Computed values

compound  space group  case  functional  remark  result  lab value
alpha-NaFeO2-type SrHfN2  -  -  r²SCAN  without LO-TO splitting  highest phonon wavenumber at q = 0 (without LO–TO splitting) 615 1/cm  -
MgHfIrAl  F-43m  -  BEEF-vdW  -  V/N 16.6 Å³ per atom  -
LuInF4  C2/c  -  r2SCAN+SOC  -  ΔHf -3.47 eV atom⁻¹  -
MgZnO2  Pmn2_1  -  r²SCAN  -  cell parameter a 3.263 Å; unit cell dimension b 5.474 Å; unit-cell parameter c 5.519 Å; crystal density 4.099 g/cc; mean nearest-neighbour distance 1.944 Å  -
ZnAl2SnN4  Pm  -  PBEsol  -  lowest zone-center optical phonon frequency (negative if imaginary) 109.6 1/cm  -
Ta2WMo  P4mm  -  PBEsol  -  Debye temperature ΘD from the average sound velocity 337.2 K  -
Rb2ZnBr4  I4/mmm  -  HSE06  without LO-TO splitting  highest phonon wavenumber at q = 0 (without LO–TO splitting) 160 1/cm  -
InGa  Fd-3m  -  TM  -  ΔHf 0.07 eV atom⁻¹  -
Fe2Pd7  Fmmm  -  rVV10  -  electronic DOS in a window of about ±0.4 eV centered on the Fermi energy 0.881 states/eV per atom; spin polarisation in the vicinity of the Fermi level -48.58 %; largest atomic spin magnetic moment 3.187 μB  -
Zr2RuVN4  P3m1  -  PBEsol  -  lowest zone-center optical phonon frequency (negative if imaginary) -215.3 1/cm  -
Pd3Pt5In4  P-1  -  r²SCAN  -  mean nearest-neighbour (NN) distance of platinum for a coordination number of 12 2.870 Å  -
LiGaSe2  P-4m2  at the lattice parameters of LiGaS2  HSE06  -  theoretical minimum direct band gap 2.947 eV  unstrained LiGaSe2 (Pna21): band gap = 3.13 eV (295 K, optical transmittance)